Calculated properties

crystal; symmetry; theory; volume [Å³/atom]; measured
AuTeI; P21/c; r2SCAN+rVV10; 32.8; volume 32.36 Å³/atom (diffraction)